barium nickel tungstate (Fm-3m), +6.75% [110]/[001] shear strain
functional: PBE+U
max. atomic spin moment ms: 1.725 Bohr magnetons
measured: unstrained Ba2NiWO6 (perovskite, Fm-3m): ordered moment = 2.3 μB (for Ni, neutron diffraction)

GaAl2PAs2 (P3m1), P = 2 GPa
functional: DFT-LDA
calculated electronic band gap: 1.12 eV

GeSi7 (Amm2), -0.5% [001] uniaxial strain
functional: DFT-LDA
calculated minimum direct energy gap: 0.492 eV

MnFeGe (P63/mmc), -1% biaxial strain in the (0001) plane
functional: CHGNet 0.3.0 (machine-learned potential)
atomic volume: 12.3 Å^3/atom

AgCu4As3S4 (Pm), -0.75% isotropic strain within the (001) plane
functional: PET-MAD-S 1.6 (machine-learned potential)
atomic volume: 19.3 Å^3/atom

Pb2ZrRuO6 (P4/mmm)
functional: r2SCAN meta-GGA
volumetric mass density: 8.669 g/cm^3
average nearest-neighbor distance: 2.169 Å
unit-cell edge length a: 4.073 Å
c lattice constant: 8.113 Å
Pb-site bond length averaged over the 12 nearest neighbours: 2.877 Å

Bi3SbSe6, 2D sheet
functional: LAK
remark: doubtful
electron affinity χ: 4.66 eV

HfZrS2Se2 (Pm), +2.4% [010] uniaxial strain
functional: DFT-LDA
frequency of the lowest Γ-point optical mode (negative values denote imaginary frequencies): 67.16 1/cm

InS (R3m)
functional: DFT-LDA
atomic volume: 25.0 Å^3/atom
measured: InS (Pnnm): volume = 23.29 Å³/atom (diffraction)

Mo2S3Se (P3m1)
functional: vdW-DF-cx
formation energy from the elements: -0.96 eV per atom

Nb3V3S8 (Pm), -1.2% isotropic strain within the (100) plane
functional: DFT (PBEsol)
electronic DOS in a window of about ±0.4 eV centered on the Fermi energy: 0.473 states/eV per atom
strain energy per atom: 3.331 meV atom⁻¹
average in-plane stress (tensile positive): -2.475 GPa

HfVS4, 2D sheet
functional: PW91
electronic DOS in a window of about ±0.2 eV centered on the Fermi energy: 0.445 states/eV per atom
spin polarization near EF: 85.80 %
max. atomic spin moment ms: 0.964 Bohr magnetons

La2LuAlO6 (C2/m), -0.8% [001] uniaxial strain
functional: r2SCAN meta-GGA
longest O bond length in the first coordination shell: 2.365 Å
mean transverse strain ε_trans: 0.269 %

WTa2 (P-3m1)
functional: DFT-LDA
calculated electronic band gap: 0.00 eV

Na5PF2 (P4/mmm), P = 12 GPa
functional: r2SCAN+D3(BJ)
ΔV/V: -26.11 %

CoCu (P-6m2), -1.6% isotropic strain within the (10-10) plane
functional: WC
magnetic moment: 0.79 μB per atom

Fe2PtPd (P4/mmm), moments aligned ferromagnetically
functional: DFT (PBE)
atomic volume: 14.0 Å^3/atom

ThFe2 (Fd-3m), P = 6 GPa
functional: r2SCAN meta-GGA
electronic DOS in a window of about ±0.2 eV centered on the Fermi energy: 1.070 states/eV per atom
spin polarization near EF: -42.14 %
max. atomic spin moment ms: 2.378 Bohr magnetons

potassium phosphide (P63/mmc)
functional: DFT (PBE)
calculated minimum direct energy gap: 0.295 eV

Mo2Ru3Co (Cm), +0.8% [010] uniaxial strain
functional: DFT (PBE)
atomic volume: 14.0 Å^3/atom

TlCu4Se3 (P4/mmm), -3% uniaxial strain along [001]
functional: DFT-LDA
atomic volume: 18.1 Å^3/atom

InAl2AsP2 (Cm)
functional: PET-OMAD-S (machine-learned potential)
bulk modulus B: 72 GPa

h-BN (P63/mmc), +1.2% biaxial strain in the (0001) plane
functional: DFT-LDA
calculated minimum direct energy gap: 3.308 eV
measured: BN (hexagonal layered, P63/mmc): smallest direct gap = 6.36 eV (film, 300 K, photocurrent excitation spectroscopy)

GaAl3B2P6 (Cm)
functional: DFT (PBE)
unit-cell edge length a: 13.71 Å
lattice constant b: 3.612 Å
c lattice constant: 8.767 Å
volumetric mass density: 2.836 g/cm^3
average nearest-neighbor distance: 2.151 Å
conventional unit cell angle β: 105.0 °